Calculated properties

Calculations on W3Ge2Si4 [C2/m] with MACE-MPA-0 (machine-learned potential) yield an atomic volume of 14.1 Å3/atom.
With DFT (PBE), we obtain for MgAl2 [Cmcm] an a of 4.192 angstrom, a lattice constant b of 12.61 angstrom and a lattice parameter c of 4.166 angstrom.
Experiment gives the (110) surface of NiAl (Pm-3m) a work function of 4.8 eV (single crystal, (110) face). Calculations on the CsCl-type NiAl(110) surface (10.1 Å thin film) with DFT (PBE) yield a work function of 4.56 eV.
Calculations on ZnSiPAs [Cc] with GLLB-SC yield a direction-averaged hole mass mh (harmonic mean) of 0.254 mₑ.
Calculations on PtAu [P4/mmm] with SCAN yield a Drude plasma energy ħω_p averaged over directions of 7.107 eV, an ωp (basal plane) of 7.318 eV, a ħω_p,c of 6.665 eV, an orientation-averaged ρλ product of 7.266 10⁻¹⁶ Ω m², a basal-plane resistivity scaling figure of merit (ρ0λ) of 6.644 10⁻¹⁶ Ω m² and a ρ0 × λ (∥ c) of 8.939 10⁻¹⁶ Ω m².
With r2SCAN meta-GGA, we obtain for In3P2As [P3m1] an atomic volume of 26.6 Å3/atom.
Calculations on BiSbMnFeO6 [R3] with DFT-LDA (remark: doubtful: it includes the strain energy of another functional's geometry) yield an enthalpy of formation of -1.49 eV per atom.
Calculations on AlGa3As3Sb [Pmm2] with rSCAN (remark: doubtful: it includes the strain energy of another functional's geometry) yield an E_mix (ref. Al4As3Sb and Ga4As3Sb, both Pmm2) of -7.414 meV/atom.
Calculations on TaNbW2SSe7 [Pm] with DFT-LDA yield a D(E) averaged from about 0.4 eV below to about 0.4 eV above EF of 0.358 states/eV per atom.
With PBE+D3(BJ), we obtain for the (100) surface of GeSiO4 [Pmn21] (4.2 Å film) a conduction band minimum below the vacuum level of 7.03 eV.
Calculations on rock-salt ZrN with r2SCAN meta-GGA yield a D(E) averaged from about 0.4 eV below to about 0.4 eV above EF of 0.326 states/eV per atom.
Calculations on a neutral Al antisite on the Ti site (AlTi) in TiAl4 [Immm] (calculated in a cell of 35 atoms) with DFT (PBE) yield a D(E) averaged from about 0.4 eV below to about 0.4 eV above EF of 0.608 states/eV per atom.
Calculations on GaAlNP [R3m] with DFT-LDA yield an elastic stiffness c44 of 55.50 GPa, a νH of 0.292, a Vickers hardness HV from an empirical formula of 8.326 GPa, an aggregate compressional wave velocity VP of 6.945 km s⁻¹, a transverse sound velocity vt of the polycrystalline aggregate of 3.761 km s⁻¹ and a Debye temperature from elastic wave velocities of 505.7 K.
Calculations on the ScNbGa2(110) surface [P4/mmm] (8.2 Å thin film) with DFT (PBE) (remark: doubtful: it includes the strain energy of another functional's geometry) yield an E_surf of 1.13 J/m².
Calculations on an As atom occupying a Se lattice site (AsSe) in Cu2Se [Cmcm] (with 25% arsenic) with r2SCAN meta-GGA yield an a of 3.927 angstrom, a lattice constant b of 7.476 angstrom, a lattice parameter c of 7.206 angstrom, an average bond length at the dopant site (5 nearest neighbors) of 2.354 angstrom and a ΔV_atom/V_atom of -1.106 %.
Calculations on HfSnO4 [P2/c] with PBE+U yield a calculated bandgap energy of 2.78 eV.